Simulation summary

compound & symmetry & system & lab value & functional & calculated electronic band gap [eV] \\
\hline
ordered Mo$_{0.75}$W$_{0.25}$O$_3$ & #8 & - & - & DFT-PBEsol & 1.10 \\
Ga1 Ir1 Ru1 V1 & #216 & at 4.5 GPa & - & v2-sregTM & 0.00 \\
Au1 Pt1 & #129 & - & Au0.5Pt0.5 (alloy): band gap = 0 eV (metallic, no gap) & hybrid DFT (HSE06) & 0.00 \\
Au (gold) & - & +3% uniaxial strain along [001] & unstrained Au (Fm-3m): band gap = 0 eV (a metal, no gap) & hybrid DFT (HSE06) & 0.00 \\